Relaxed structures from a DFT study of N on S's site in Sb2S3 (Pnma)

They can include metastable forms and reference structures, such as a clean host or a free molecule. Learned potentials proposed many of the starting structures, and made any amorphous part.

A periodic cell (NS35Sb24, charge -1), relaxed in r2SCAN+rVV10 with forces of up to 0.13 eV/Å left:
60
Lattice="0 0 -11.2231 0 -11.4668 0 -11.522 0 0" pbc="T T T"
Sb -5.765 -7.006 -10.614
Sb -9.673 -6.909 -10.336
Sb -1.849 -6.895 -10.346
S -9.614 -1.453 -10.166
S -5.781 -1.45 -10.16
S -1.948 -1.449 -10.168
S -1.954 -9.239 -9.565
S -9.584 -9.243 -9.545
S -5.758 -9.237 -9.548
Sb -7.696 -2.58 -8.914
Sb -3.857 -2.575 -8.917
Sb -0.018 -2.561 -8.917
S -0.012 -6.4 -8.676
S -7.697 -6.274 -8.724
S -3.823 -6.269 -8.732
S -7.701 -0.557 -7.383
S -3.838 -0.553 -7.382
S -0.01 -0.537 -7.396
Sb -7.668 -8.293 -7.207
Sb -3.806 -8.273 -7.202
S -9.608 -3.43 -6.599
S -5.761 -3.435 -6.603
S -1.913 -3.426 -6.593
Sb -11.513 -8.646 -6.403
S -5.737 -7.182 -5.977
S -9.537 -7.15 -5.9
S -1.939 -7.116 -5.905
Sb -9.585 -1.155 -5.625
Sb -5.772 -1.152 -5.612
Sb -1.95 -1.148 -5.629
Sb -7.668 -4.557 -4.857
Sb -11.517 -4.537 -4.834
Sb -3.846 -4.548 -4.85
S -7.779 -10.038 -4.651
S -3.787 -10.036 -4.642
N -0.009 -9.31 -4.404
S -7.685 -2.274 -3.895
S -3.844 -2.268 -3.887
S -0.001 -2.292 -3.825
Sb -5.777 -9.027 -3.356
Sb -9.751 -8.857 -3.342
Sb -1.786 -8.858 -3.343
S -9.583 -5.181 -3.095
S -5.758 -5.19 -3.103
S -1.924 -5.178 -3.093
S -9.688 -10.953 -1.897
S -5.776 -11.024 -1.869
S -1.851 -10.953 -1.896
Sb -9.583 -3.162 -1.575
Sb -1.903 -3.154 -1.583
Sb -5.749 -3.176 -1.544
S -7.636 -8.037 -1.075
S -3.905 -8.033 -1.096
S -0.005 -8.037 -1.048
S -11.501 -4.264 -0.332
S -7.655 -4.296 -0.312
S -3.827 -4.284 -0.316
Sb -7.743 -10.285 -0.104
Sb -3.803 -10.273 -0.095
Sb -0.017 -10.303 -0.088

A periodic cell (NS35Sb24, charge +1), relaxed in r2SCAN+rVV10 with forces of up to 0.48 eV/Å left:
60
Lattice="0 0 -11.2231 0 -11.4668 0 -11.522 0 0" pbc="T T T"
Sb -1.918 -6.95 -10.574
Sb -9.56 -6.945 -10.566
Sb -5.75 -6.975 -10.55
S -5.806 -1.493 -10.074
S -1.894 -1.43 -10.067
S -9.721 -1.411 -10.009
S -5.749 -9.246 -9.578
S -9.581 -9.194 -9.538
S -1.917 -9.193 -9.535
Sb -0.039 -2.953 -9.373
S -11.505 -6.107 -8.892
Sb -3.838 -2.59 -8.852
S -7.678 -6.289 -8.774
S -3.823 -6.288 -8.784
Sb -7.759 -2.587 -8.814
Sb -11.509 -8.223 -7.47
S -7.742 -0.531 -7.315
S -3.826 -0.541 -7.333
Sb -7.664 -8.299 -7.234
Sb -3.819 -8.291 -7.24
S -5.771 -3.426 -6.589
S -9.675 -3.327 -6.53
S -1.864 -3.342 -6.536
S -11.498 -10.607 -5.968
S -9.626 -7.284 -5.971
S -1.861 -7.277 -5.968
S -5.738 -7.199 -5.95
Sb -5.775 -1.114 -5.711
Sb -2.059 -1.166 -5.363
Sb -9.48 -1.143 -5.344
Sb -11.515 -4.522 -4.907
Sb -7.664 -4.578 -4.845
Sb -3.821 -4.594 -4.842
S -7.737 -10.085 -4.625
S -3.816 -10.079 -4.627
N -0.007 -9.928 -4.389
S -7.634 -2.324 -3.784
S -3.881 -2.328 -3.787
S -0.014 -2.321 -3.733
Sb -9.767 -9.037 -3.485
Sb -1.762 -9.045 -3.505
Sb -5.763 -8.985 -3.331
S -9.594 -5.199 -3.089
S -5.756 -5.189 -3.102
S -1.932 -5.199 -3.086
S -9.622 -11.02 -1.861
S -1.887 -11.024 -1.854
S -5.757 -11.024 -1.828
Sb -9.499 -3.144 -1.686
Sb -2.016 -3.123 -1.685
Sb -5.761 -3.2 -1.458
S -11.508 -8.07 -1.097
S -7.666 -8.082 -1.111
S -3.843 -8.086 -1.11
S -11.515 -4.237 -0.39
S -7.684 -4.304 -0.282
S -3.827 -4.289 -0.274
Sb -11.519 -10.345 -0.141
Sb -7.681 -10.333 -0.103
Sb -3.836 -10.33 -0.099

A periodic cell (NS35Sb24, charge +3, atomic moments summing to 1.3 μB), relaxed in r2SCAN+rVV10 with forces of up to 0.31 eV/Å left:
60
Lattice="0 0 -11.2231 0 -11.4668 0 -11.522 0 0" pbc="T T T"
Sb -9.521 -6.94 -10.526
Sb -5.75 -6.947 -10.474
Sb -1.957 -6.934 -10.515
S -5.783 -1.52 -10.156
S -1.886 -1.433 -10.109
S -9.713 -1.405 -10.049
S -5.756 -9.261 -9.591
S -9.612 -9.19 -9.532
S -1.9 -9.188 -9.524
Sb -0.033 -2.928 -9.423
S -11.509 -6.13 -8.854
Sb -7.741 -2.617 -8.899
Sb -3.831 -2.633 -8.923
S -7.657 -6.31 -8.765
S -3.839 -6.3 -8.765
Sb -11.497 -8.144 -7.39
S -7.704 -0.551 -7.402
S -3.826 -0.567 -7.41
Sb -7.676 -8.341 -7.161
Sb -3.788 -8.324 -7.173
S -5.762 -3.436 -6.652
S -1.862 -3.471 -6.621
S -9.657 -3.448 -6.629
S -9.6 -7.228 -5.951
S -5.738 -7.206 -5.958
S -1.87 -7.215 -5.954
Sb -5.761 -1.097 -5.814
S -0.052 -10.323 -5.555
Sb -9.427 -1.295 -5.472
Sb -2.111 -1.324 -5.474
Sb -11.511 -4.586 -4.922
Sb -7.648 -4.615 -4.913
Sb -3.849 -4.64 -4.899
S -3.81 -10.054 -4.6
S -7.759 -10.042 -4.617
N -0.026 -9.646 -4.115
S -7.697 -2.278 -3.916
S -3.831 -2.301 -3.908
S -11.517 -2.362 -3.792
Sb -5.778 -9.006 -3.377
Sb -9.641 -8.905 -3.196
Sb -1.933 -8.927 -3.168
S -5.76 -5.118 -3.158
S -9.551 -5.224 -3.122
S -1.952 -5.233 -3.127
S -9.626 -11.017 -1.865
S -5.769 -11.02 -1.818
S -1.897 -11.035 -1.85
Sb -9.53 -3.176 -1.721
Sb -1.977 -3.175 -1.716
Sb -5.756 -3.165 -1.425
S -0.006 -8.09 -1.155
S -7.694 -8.094 -1.094
S -3.818 -8.099 -1.114
S -11.507 -4.284 -0.414
S -7.671 -4.302 -0.316
S -3.828 -4.297 -0.315
Sb -7.66 -10.352 -0.085
Sb -11.519 -10.347 -0.098
Sb -3.869 -10.348 -0.076

A periodic cell (NS35Sb24, atomic moments summing to 0.5 μB), relaxed in r2SCAN+rVV10 with forces of up to 0.22 eV/Å left:
60
Lattice="0 0 -11.2231 0 -11.4668 0 -11.522 0 0" pbc="T T T"
Sb -9.518 -6.954 -10.55
Sb -5.732 -6.998 -10.541
Sb -1.882 -6.865 -10.496
S -9.658 -1.505 -10.142
S -5.831 -1.509 -10.135
S -1.909 -1.385 -10.111
S -5.732 -9.256 -9.538
S -9.558 -9.214 -9.534
S -1.909 -9.162 -9.522
Sb -0.21 -3.054 -9.391
S -11.48 -6.09 -8.877
Sb -7.785 -2.61 -8.919
Sb -3.821 -2.581 -8.918
S -7.668 -6.311 -8.746
S -3.806 -6.278 -8.736
Sb -11.493 -8.271 -7.438
S -7.758 -0.55 -7.391
S -3.801 -0.546 -7.371
Sb -7.645 -8.323 -7.207
Sb -3.791 -8.304 -7.227
S -5.734 -3.429 -6.652
S -9.708 -3.382 -6.571
S -1.864 -3.372 -6.517
S -9.613 -7.303 -5.952
S -0.017 -10.497 -5.914
S -1.828 -7.286 -5.95
S -5.723 -7.221 -5.94
Sb -5.793 -1.122 -5.781
Sb -9.455 -1.192 -5.422
Sb -2.088 -1.195 -5.369
Sb -7.692 -4.6 -4.877
Sb -3.864 -4.586 -4.851
Sb -11.516 -4.511 -4.869
S -7.755 -10.098 -4.615
S -3.793 -10.06 -4.605
N -0.009 -9.863 -4.335
S -7.63 -2.281 -3.932
S -3.914 -2.304 -3.826
S -0.007 -2.311 -3.711
Sb -9.758 -9 -3.465
Sb -1.771 -8.983 -3.461
Sb -5.759 -9.008 -3.296
S -9.526 -5.153 -3.09
S -5.79 -5.159 -3.116
S -1.975 -5.187 -3.081
S -9.618 -11.013 -1.851
S -5.748 -11.044 -1.82
S -1.881 -10.989 -1.845
Sb -2.012 -3.119 -1.674
Sb -9.432 -3.09 -1.597
Sb -5.813 -3.192 -1.401
S -7.636 -8.09 -1.072
S -3.862 -8.074 -1.1
S -11.498 -8.048 -1.062
S -0.067 -4.244 -0.38
S -3.84 -4.267 -0.268
S -7.685 -4.377 -0.249
Sb -7.7 -10.379 -0.093
Sb -11.513 -10.34 -0.137
Sb -3.816 -10.309 -0.082

A periodic cell (NS35Sb24, charge +2, atomic moments summing to 0.7 μB), relaxed in r2SCAN+rVV10 with forces of up to 0.22 eV/Å left:
60
Lattice="0 0 -11.2231 0 -11.4668 0 -11.522 0 0" pbc="T T T"
Sb -5.755 -6.968 -10.518
Sb -9.539 -6.934 -10.522
Sb -1.952 -6.943 -10.541
S -5.79 -1.516 -10.119
S -1.881 -1.43 -10.083
S -9.713 -1.411 -10.026
S -9.617 -9.174 -9.484
S -5.754 -9.248 -9.541
S -1.894 -9.184 -9.506
Sb -0.032 -2.943 -9.407
Sb -7.747 -2.62 -8.866
Sb -3.829 -2.626 -8.901
S -3.83 -6.297 -8.761
S -11.517 -6.112 -8.846
S -7.672 -6.287 -8.747
Sb -11.505 -8.162 -7.393
S -7.723 -0.555 -7.368
S -3.821 -0.562 -7.386
Sb -7.677 -8.31 -7.208
Sb -3.804 -8.308 -7.206
S -9.664 -3.413 -6.586
S -5.766 -3.437 -6.64
S -1.855 -3.426 -6.589
S -9.624 -7.246 -5.943
S -5.735 -7.215 -5.942
S -1.869 -7.244 -5.929
S -11.519 -10.372 -5.833
Sb -5.766 -1.107 -5.788
Sb -9.427 -1.25 -5.408
Sb -2.103 -1.261 -5.436
Sb -11.512 -4.569 -4.913
Sb -7.656 -4.619 -4.893
Sb -3.838 -4.629 -4.884
S -7.747 -10.081 -4.629
S -3.818 -10.082 -4.612
N -0.017 -9.778 -4.293
S -7.669 -2.304 -3.881
S -3.837 -2.305 -3.878
S -0.003 -2.36 -3.752
Sb -9.72 -8.977 -3.362
Sb -5.781 -9.019 -3.36
Sb -1.833 -8.967 -3.378
S -9.557 -5.222 -3.109
S -1.956 -5.217 -3.109
S -5.755 -5.136 -3.14
S -9.629 -11.017 -1.86
S -1.888 -11.011 -1.861
S -5.77 -11.024 -1.798
Sb -9.52 -3.169 -1.712
Sb -1.983 -3.148 -1.718
Sb -5.755 -3.18 -1.422
S -11.514 -8.069 -1.116
S -7.682 -8.073 -1.057
S -3.844 -8.07 -1.059
S -11.507 -4.268 -0.413
S -7.671 -4.305 -0.299
S -3.829 -4.292 -0.296
Sb -7.678 -10.328 -0.078
Sb -3.852 -10.322 -0.075
Sb -0.01 -10.338 -0.14

A periodic cell (NS35Sb24, charge +5), relaxed in r2SCAN+rVV10 with forces of up to 0.15 eV/Å left:
60
Lattice="0 0 -11.2231 0 -11.4668 0 -11.522 0 0" pbc="T T T"
Sb -0.042 -10.225 -11.03
Sb -9.588 -6.935 -10.487
Sb -1.913 -6.931 -10.5
Sb -5.759 -6.875 -10.313
S -1.932 -1.502 -10.263
S -9.617 -1.542 -10.244
S -5.763 -1.472 -10.052
S -5.786 -9.335 -9.648
S -1.913 -9.251 -9.512
S -9.594 -9.222 -9.466
Sb -0.016 -2.645 -8.999
Sb -7.681 -2.657 -8.903
Sb -3.831 -2.639 -8.932
S -7.628 -6.377 -8.68
S -3.873 -6.449 -8.706
S -0.001 -6.347 -8.71
S -0.008 -0.542 -7.501
Sb -11.518 -8.436 -7.361
S -7.812 -0.591 -7.373
S -3.717 -0.602 -7.367
Sb -3.866 -8.486 -6.964
Sb -7.615 -8.441 -7.042
S -9.718 -3.547 -6.559
S -5.757 -3.457 -6.629
S -1.771 -3.528 -6.486
S -1.881 -7.374 -5.919
S -9.612 -7.34 -5.941
S -5.729 -7.22 -5.864
Sb -9.619 -1.211 -5.826
Sb -1.917 -1.174 -5.791
Sb -5.762 -1.301 -5.442
Sb -0.001 -5.066 -5.045
Sb -7.688 -4.593 -4.866
Sb -3.804 -4.605 -4.855
S -7.771 -9.966 -4.573
S -3.839 -9.975 -4.535
N -11.52 -9.774 -4.098
S -7.659 -2.315 -3.876
S -3.87 -2.317 -3.87
S -11.417 -11.156 -3.364
Sb -9.613 -8.662 -3.378
Sb -5.813 -8.872 -3.308
Sb -1.965 -8.796 -3.244
S -9.739 -5.078 -3.219
S -1.786 -5.112 -3.195
S -5.763 -5.253 -3.108
S -9.776 -11.044 -2.072
S -1.845 -10.974 -1.868
S -5.774 -10.996 -1.837
Sb -5.764 -3.201 -1.713
Sb -9.656 -3.121 -1.374
Sb -1.847 -3.133 -1.42
S -7.791 -8.105 -1.172
S -3.756 -8.092 -1.187
S -11.508 -8.038 -0.966
S -7.738 -4.293 -0.364
S -3.762 -4.289 -0.394
Sb -3.911 -10.319 -0.158
S -11.512 -4.383 -0.226
Sb -7.56 -10.262 -0.043

A periodic cell (NS35Sb24, charge +4, atomic moments summing to 0.7 μB), relaxed in r2SCAN+rVV10 with forces of up to 0.36 eV/Å left:
60
Lattice="0 0 -11.2231 0 -11.4668 0 -11.522 0 0" pbc="T T T"
Sb -1.961 -6.954 -10.517
Sb -9.538 -6.942 -10.513
Sb -5.765 -6.905 -10.441
S -5.765 -1.509 -10.147
S -1.861 -1.433 -10.112
S -9.705 -1.403 -10.04
S -5.772 -9.254 -9.614
S -9.668 -9.156 -9.421
S -1.841 -9.169 -9.414
Sb -0.016 -2.929 -9.427
Sb -7.732 -2.614 -8.891
Sb -3.81 -2.634 -8.925
S -3.869 -6.308 -8.761
S -11.51 -6.123 -8.809
S -7.646 -6.296 -8.749
Sb -11.504 -8.106 -7.401
S -7.691 -0.553 -7.388
S -3.803 -0.568 -7.396
Sb -7.677 -8.35 -7.174
Sb -3.806 -8.339 -7.178
S -9.646 -3.478 -6.638
S -1.841 -3.506 -6.647
S -5.75 -3.437 -6.643
S -9.616 -7.252 -5.96
S -1.88 -7.21 -5.979
S -5.743 -7.206 -5.938
Sb -5.751 -1.103 -5.798
S -0.16 -10.26 -5.709
Sb -2.071 -1.362 -5.528
Sb -9.442 -1.332 -5.496
Sb -11.492 -4.613 -4.893
Sb -7.627 -4.602 -4.918
Sb -3.836 -4.626 -4.904
S -7.735 -10.029 -4.602
S -3.836 -10.037 -4.561
N -0.059 -9.704 -4.245
S -7.712 -2.264 -3.918
S -3.772 -2.273 -3.931
S -11.501 -2.383 -3.789
Sb -5.792 -8.934 -3.394
Sb -9.647 -8.931 -3.216
Sb -1.938 -8.933 -3.175
S -5.741 -5.085 -3.163
S -9.534 -5.243 -3.117
S -1.947 -5.245 -3.119
S -9.665 -11.036 -1.884
S -1.88 -11.035 -1.86
S -5.784 -10.992 -1.801
Sb -9.525 -3.187 -1.729
Sb -1.958 -3.193 -1.701
Sb -5.745 -3.151 -1.407
S -7.771 -8.097 -1.098
S -3.767 -8.096 -1.095
S -0.014 -8.093 -1.131
S -11.491 -4.305 -0.405
S -7.657 -4.297 -0.313
S -3.823 -4.3 -0.301
Sb -7.668 -10.354 -0.102
Sb -3.917 -10.355 -0.089
Sb -0.014 -10.36 -0.102

A periodic cell (NS35Sb24, charge -1), relaxed in r2SCAN+rVV10 with forces of up to 0.12 eV/Å left:
60
Lattice="0 0 -11.2231 0 -11.4668 0 -11.522 0 0" pbc="T T T"
Sb -0.007 -10.18 -11.092
Sb -9.872 -7.136 -10.773
Sb -1.654 -7.134 -10.761
Sb -5.761 -6.824 -10.348
S -9.619 -1.469 -10.166
S -1.942 -1.462 -10.165
S -5.781 -1.445 -10.17
S -5.762 -9.154 -9.513
S -9.492 -9.202 -9.435
S -2.036 -9.207 -9.442
Sb -7.7 -2.566 -8.919
Sb -3.849 -2.565 -8.919
Sb -0.017 -2.568 -8.885
S -0.004 -6.278 -8.82
S -7.645 -6.179 -8.741
S -3.865 -6.185 -8.745
S -7.682 -0.534 -7.391
S -3.857 -0.534 -7.391
S -0.009 -0.535 -7.403
Sb -11.505 -8.222 -7.232
Sb -7.65 -8.144 -7.239
Sb -3.843 -8.15 -7.244
S -9.603 -3.439 -6.626
S -5.757 -3.425 -6.59
S -1.914 -3.438 -6.627
S -9.612 -7.116 -5.954
S -5.743 -7.131 -5.857
S -1.885 -7.133 -5.945
Sb -9.612 -1.166 -5.642
Sb -1.934 -1.166 -5.637
Sb -5.772 -1.15 -5.637
Sb -11.509 -4.544 -4.872
Sb -7.656 -4.548 -4.857
Sb -3.839 -4.546 -4.856
S -0.022 -10.08 -4.623
S -7.78 -9.995 -4.526
S -3.791 -9.992 -4.531
S -7.69 -2.273 -3.881
S -3.831 -2.27 -3.88
S 0 -2.275 -3.89
Sb -9.665 -8.949 -3.292
Sb -1.895 -8.946 -3.303
Sb -5.783 -8.928 -3.233
S -9.589 -5.189 -3.109
S -5.749 -5.17 -3.106
S -1.911 -5.187 -3.106
S -5.77 -11.009 -1.819
S -9.709 -10.908 -1.715
S -1.824 -10.902 -1.718
Sb -9.58 -3.182 -1.578
Sb -5.741 -3.151 -1.563
Sb -1.899 -3.18 -1.576
S -7.698 -8.095 -1.123
S -3.842 -8.097 -1.125
N -0.001 -8.17 -0.452
S -11.498 -4.313 -0.333
S -7.651 -4.28 -0.329
S -3.823 -4.279 -0.327
Sb -3.845 -10.304 -0.055
Sb -7.686 -10.302 -0.05

A periodic cell (NS35Sb24, charge +1), relaxed in r2SCAN+rVV10 with forces of up to 0.25 eV/Å left:
60
Lattice="0 0 -11.2231 0 -11.4668 0 -11.522 0 0" pbc="T T T"
Sb -7.576 -10.275 -11.17
N -0.424 -8.578 -11.128
Sb -6.139 -6.835 -10.565
Sb -2.337 -6.578 -10.578
Sb -10.241 -7.297 -10.511
S -9.561 -1.516 -10.174
S -5.743 -1.414 -10.182
S -1.927 -1.45 -10.136
S -1.609 -8.906 -9.896
S -5.788 -9.093 -9.517
S -9.546 -9.353 -9.288
Sb -11.508 -2.586 -8.904
Sb -7.624 -2.571 -8.922
Sb -3.843 -2.533 -8.893
S -7.877 -6.265 -8.818
S -0.049 -6.257 -8.678
S -3.915 -6.152 -8.718
Sb -7.649 -8.304 -7.412
S -11.482 -0.555 -7.393
S -7.647 -0.543 -7.39
S -3.823 -0.515 -7.361
Sb -0.024 -8.291 -7.156
Sb -3.779 -8.176 -7.162
S -9.549 -3.458 -6.614
S -5.723 -3.433 -6.584
S -1.881 -3.44 -6.625
S -5.678 -7.164 -5.992
S -9.587 -7.252 -5.932
S -1.888 -7.119 -5.845
Sb -9.584 -1.179 -5.677
Sb -5.731 -1.167 -5.621
Sb -1.902 -1.182 -5.63
Sb -7.636 -4.558 -4.862
Sb -11.472 -4.544 -4.86
Sb -3.793 -4.541 -4.863
S -0.007 -10.053 -4.637
S -7.735 -10.001 -4.485
S -3.76 -9.924 -4.524
S -11.484 -2.283 -3.866
S -3.799 -2.272 -3.87
S -7.62 -2.314 -3.835
Sb -9.661 -8.797 -3.499
Sb -1.856 -8.859 -3.336
Sb -5.801 -8.867 -3.22
S -9.558 -5.199 -3.116
S -5.698 -5.224 -3.111
S -1.872 -5.179 -3.103
S -5.667 -10.916 -1.762
S -1.853 -10.931 -1.786
S -9.618 -10.811 -1.781
Sb -9.56 -3.189 -1.584
Sb -5.75 -3.197 -1.634
Sb -1.842 -3.169 -1.596
S -3.846 -7.944 -1.086
S -7.676 -8.057 -1.048
S -11.46 -4.296 -0.324
S -7.623 -4.304 -0.335
S -3.756 -4.268 -0.305
Sb -11.405 -10.639 -0.094
Sb -3.715 -10.219 -0.08

A periodic cell (NS35Sb24, charge +3), relaxed in r2SCAN+rVV10 with forces of up to 0.20 eV/Å left:
60
Lattice="0 0 -11.2231 0 -11.4668 0 -11.522 0 0" pbc="T T T"
Sb -5.804 -6.986 -10.654
N -0.034 -9.574 -10.642
Sb -9.748 -6.842 -10.465
Sb -1.849 -6.85 -10.477
S -5.756 -1.385 -10.173
S -9.576 -1.366 -10.095
S -1.947 -1.378 -10.087
S -10.087 -9.293 -9.778
S -1.503 -9.284 -9.766
S -5.786 -9.187 -9.524
S -7.938 -6.38 -8.872
S -3.637 -6.369 -8.858
Sb -11.512 -2.491 -8.827
Sb -7.632 -2.465 -8.839
Sb -3.879 -2.472 -8.83
S -0.028 -6.196 -8.683
S -11.502 -0.473 -7.325
S -7.639 -0.457 -7.323
S -3.842 -0.462 -7.32
Sb -7.706 -8.362 -7.192
Sb -3.832 -8.358 -7.221
Sb -0.007 -8.259 -7.106
S -9.56 -3.378 -6.582
S -5.73 -3.368 -6.565
S -1.897 -3.38 -6.584
S -5.767 -7.098 -6.255
S -9.588 -7.128 -5.909
S -1.944 -7.139 -5.915
Sb -9.569 -1.121 -5.585
Sb -5.73 -1.118 -5.563
Sb -1.897 -1.125 -5.579
Sb -11.479 -4.473 -4.83
Sb -7.64 -4.493 -4.809
Sb -3.793 -4.498 -4.811
S -0.039 -9.939 -4.651
S -7.73 -9.797 -4.572
S -3.857 -9.803 -4.577
S -3.817 -2.253 -3.817
S -11.492 -2.218 -3.844
S -7.643 -2.247 -3.816
Sb -9.682 -8.675 -3.516
Sb -1.914 -8.685 -3.513
Sb -5.788 -8.714 -3.188
S -5.719 -5.211 -3.077
S -9.568 -5.147 -3.085
S -1.871 -5.148 -3.082
S -9.567 -10.833 -1.973
S -2.019 -10.838 -1.951
S -5.794 -10.896 -1.864
Sb -9.536 -3.16 -1.537
Sb -5.713 -3.218 -1.514
Sb -1.897 -3.158 -1.537
S -7.678 -8.002 -1.054
S -3.9 -8.011 -1.051
Sb -0.044 -11.425 -0.545
S -11.476 -4.19 -0.255
Sb -7.729 -10.327 -0.16
S -7.658 -4.281 -0.25
S -3.759 -4.281 -0.244
Sb -3.906 -10.329 -0.131

A periodic cell (NS35Sb24, atomic moments summing to 0.7 μB), relaxed in r2SCAN+rVV10 with forces of up to 0.15 eV/Å left:
60
Lattice="0 0 -11.2231 0 -11.4668 0 -11.522 0 0" pbc="T T T"
Sb -11.52 -10.12 -11.142
Sb -9.873 -7.097 -10.773
Sb -1.658 -7.104 -10.751
Sb -5.756 -6.842 -10.336
S -9.637 -1.464 -10.171
S -5.788 -1.451 -10.166
S -1.937 -1.469 -10.169
S -9.509 -9.21 -9.462
S -5.76 -9.184 -9.502
S -2.004 -9.219 -9.458
Sb -7.711 -2.557 -8.916
Sb -3.85 -2.557 -8.911
Sb -0.02 -2.571 -8.875
S -0.01 -6.292 -8.806
S -7.644 -6.195 -8.737
S -3.85 -6.227 -8.739
S -7.689 -0.531 -7.389
S -3.857 -0.53 -7.386
S -0.013 -0.537 -7.401
Sb -11.516 -8.241 -7.21
Sb -7.661 -8.155 -7.232
Sb -3.856 -8.185 -7.222
S -9.606 -3.443 -6.634
S -5.763 -3.424 -6.605
S -1.918 -3.439 -6.635
S -9.612 -7.12 -5.952
S -5.747 -7.159 -5.857
S -1.898 -7.147 -5.943
Sb -9.613 -1.177 -5.644
Sb -5.774 -1.156 -5.64
Sb -1.932 -1.174 -5.639
Sb -11.51 -4.544 -4.873
Sb -7.657 -4.544 -4.859
Sb -3.84 -4.542 -4.856
S -0.013 -10.066 -4.613
S -7.773 -10.003 -4.5
S -3.76 -9.995 -4.494
S -7.694 -2.276 -3.881
S -3.832 -2.271 -3.882
S -0.002 -2.28 -3.89
Sb -9.655 -8.9 -3.315
Sb -1.869 -8.89 -3.311
Sb -5.767 -8.901 -3.226
S -9.591 -5.196 -3.116
S -5.751 -5.18 -3.113
S -1.916 -5.198 -3.114
S -5.766 -11 -1.823
S -9.731 -10.885 -1.719
S -1.788 -10.883 -1.711
Sb -9.58 -3.196 -1.581
Sb -5.742 -3.166 -1.568
Sb -1.902 -3.199 -1.576
S -7.707 -8.082 -1.121
S -3.84 -8.095 -1.117
N -0.004 -8.121 -0.467
S -11.497 -4.332 -0.332
S -7.649 -4.289 -0.33
S -3.827 -4.291 -0.323
Sb -7.685 -10.292 -0.065
Sb -3.85 -10.303 -0.06

A periodic cell (NS35Sb24, charge +2, atomic moments summing to 0.7 μB), relaxed in r2SCAN+rVV10 with forces of up to 0.23 eV/Å left:
60
Lattice="0 0 -11.2231 0 -11.4668 0 -11.522 0 0" pbc="T T T"
Sb -7.597 -10.287 -11.184
N -0.36 -8.747 -10.912
Sb -6.108 -6.845 -10.633
Sb -2.323 -6.469 -10.547
Sb -10.109 -7.195 -10.427
S -9.552 -1.514 -10.172
S -5.735 -1.399 -10.185
S -1.925 -1.441 -10.112
S -1.644 -8.919 -9.893
S -5.795 -9.095 -9.546
S -9.549 -9.345 -9.305
S -7.921 -6.291 -8.875
Sb -11.502 -2.588 -8.9
Sb -7.607 -2.551 -8.916
Sb -3.851 -2.519 -8.877
S -3.917 -6.151 -8.715
S -0.051 -6.229 -8.654
Sb -7.666 -8.345 -7.448
S -11.471 -0.556 -7.38
S -7.644 -0.532 -7.382
S -3.826 -0.506 -7.343
Sb -3.801 -8.191 -7.154
Sb -0.057 -8.282 -7.146
S -9.53 -3.457 -6.597
S -5.725 -3.432 -6.569
S -1.88 -3.438 -6.619
S -9.601 -7.287 -5.967
S -5.71 -7.149 -6.041
S -1.908 -7.11 -5.843
Sb -9.587 -1.173 -5.677
Sb -5.716 -1.163 -5.608
Sb -1.899 -1.185 -5.617
Sb -7.637 -4.562 -4.85
Sb -11.466 -4.542 -4.856
Sb -3.783 -4.538 -4.863
S -0.013 -10.025 -4.68
S -7.729 -9.999 -4.47
S -3.766 -9.891 -4.539
S -11.48 -2.282 -3.866
S -3.797 -2.274 -3.862
S -7.601 -2.334 -3.789
Sb -9.665 -8.778 -3.522
Sb -1.851 -8.81 -3.387
Sb -5.806 -8.825 -3.243
S -9.565 -5.211 -3.11
S -5.685 -5.249 -3.108
S -1.867 -5.174 -3.098
S -5.675 -10.908 -1.793
S -1.858 -10.911 -1.825
S -9.633 -10.811 -1.803
Sb -5.767 -3.215 -1.666
Sb -9.556 -3.198 -1.588
Sb -1.837 -3.171 -1.587
S -7.689 -8.056 -1.057
S -3.839 -7.929 -1.065
S -11.457 -4.29 -0.306
S -7.625 -4.302 -0.335
S -3.731 -4.264 -0.277
Sb -11.431 -10.803 -0.14
Sb -3.78 -10.249 -0.145

A periodic cell (NS35Sb24, charge +5), relaxed in r2SCAN+rVV10 with forces of up to 0.20 eV/Å left:
60
Lattice="0 0 -11.2231 0 -11.4668 0 -11.522 0 0" pbc="T T T"
Sb -7.688 -10.311 -11.205
Sb -3.801 -10.264 -11.153
Sb -11.449 -10.683 -10.931
Sb -5.808 -6.957 -10.621
Sb -9.692 -6.85 -10.301
Sb -1.893 -6.941 -10.302
S -9.572 -1.456 -10.182
S -5.697 -1.526 -10.197
S -1.914 -1.553 -10.049
S -9.772 -9.202 -9.524
S -1.847 -9.263 -9.427
S -5.784 -9.097 -9.387
Sb -7.613 -2.668 -9.154
Sb -11.414 -2.673 -8.826
S -7.893 -6.251 -8.723
S -3.689 -6.248 -8.723
Sb -3.928 -2.653 -8.73
S -0.041 -6.226 -8.541
S -7.641 -0.689 -7.37
S -11.431 -0.577 -7.385
S -3.826 -0.578 -7.396
Sb -3.892 -8.34 -7.268
Sb -7.726 -8.294 -7.181
Sb -0.019 -8.307 -7.048
S -1.865 -3.433 -6.704
S -5.699 -3.497 -6.634
S -9.568 -3.527 -6.534
S -5.79 -7.168 -6.06
S -1.987 -7.261 -5.779
S -9.622 -7.183 -5.789
Sb -9.561 -1.139 -5.719
Sb -5.687 -1.16 -5.632
Sb -1.872 -1.219 -5.567
Sb -3.897 -4.526 -5.149
Sb -11.293 -4.49 -4.959
Sb -7.633 -4.722 -4.703
S -3.966 -10.112 -4.537
S -0.065 -9.997 -4.505
S -7.846 -9.98 -4.447
S -3.752 -2.381 -3.941
S -0.037 -2.317 -3.86
S -7.459 -2.4 -3.758
Sb -2.042 -8.848 -3.533
Sb -9.699 -8.769 -3.321
Sb -5.849 -8.977 -3.183
S -5.667 -5.341 -3.162
S -9.548 -5.144 -3.071
S -1.889 -5.608 -2.681
N -1.288 -6.976 -2.427
Sb -5.705 -3.21 -1.875
S -5.794 -10.986 -1.71
S -9.725 -10.773 -1.609
S -1.774 -10.588 -1.578
Sb -9.495 -3.026 -1.604
Sb -1.67 -2.668 -1.135
S -7.676 -8.004 -0.932
S -3.933 -8.001 -0.919
S -3.25 -4.6 -0.911
S -7.623 -4.2 -0.399
S -11.384 -4.154 -0.347
